Computed values

| formula | space group | case | method | remark | result | experiment |
|---|---|---|---|---|---|---|
| Li2CeN2 | P-3m1 | O substituting for N, 1 in 12 | HSE06 | - | theoretical maximum gap around the Fermi energy 1.818 eV; total magnetic moment per cell 1 μB; max. atomic spin moment m_s 0.325 μB | - |
| V2Pd3(001) | #63 | 8.7 Å thin film | MS-B86bl | doubtful: it includes the strain energy of another functional's geometry | surface energy σ 1.75 J/m2 | - |
| Sc3InGaN5 | Imm2 | (010) surface, 9.0 Å film | MS0 | - | E_vac − E_VBM 4.08 eV | - |
| Ga6AlAsSb6 | R3m | neutral Al-on-Sb antisite (site 5 of 6), 42-atom cell | HSE06 | - | density of states N(E) averaged over approximately E_F ± 0.4 eV 0.151 states/eV per atom | - |
| FePt2Ni(100) | #119 | 3.7 Å thin film | HSE06 | doubtful: it includes the strain energy of another functional's geometry | surface energy σ 1.95 J/m2 | - |
| TiV2 | - | film with its surfaces parallel to the (10-10) planes, about 13 Å thick, with tantalum in place of the outermost vanadium | HSE06 | - | vacuum work function 4.02 eV | - |
| AgInTiS3(010) | #63 | 15.1 Å thin film | PET-MAD-S 1.6 (machine-learned potential) | - | surface energy σ 0.45 J/m2 | - |
| HfV2Ga4 | #139 | - | r2SCAN+D3(BJ)-ATM+SOC | - | theoretical VBM–CBM gap 0.00 eV | band gap 0 eV (a metal, no gap) |
| Cs2Cd2Br5Cl | #139 | - | PBEsol | - | G_Hill 14.13 GPa; polycrystalline Young's modulus (Hill) 36.76 GPa; maximum zone-centre phonon frequency ω_max of the modelled cell 218.2 cm⁻¹; mixing energy relative to CsCdCl3 and CsCdBr3 in the Pm-3m structure 2.944 meV/atom; VRH Poisson's ratio 0.301; polycrystalline longitudinal sound velocity 3.217 km s⁻¹ | - |
| Sc2ZnN | #63 | - | PBEsol | - | average volume per atom 14.7 Å³ per atom | - |
| Sr2Au2PAs(11-20) | #187 | 8.8 Å thin film | HSE06 | - | theoretical lowest direct bandgap 1.018 eV | - |
| Rb2MnHgCl6(10-10) | #148 | 8.4 Å thin film | r2SCAN+rVV10 | not the ground state | magnetic moment 0.50 μB/atom | - |